antifluorite sodium telluride by BEEF-vdW => lattice constant a 7.354 Å [experiment: a = 7.31 Å (fluorite, X-ray diffraction)]
antifluorite magnesium stannide by r2SCANh => volume 26 Å³ per atom [experiment: volume 25.73 Å³/atom (diffraction)]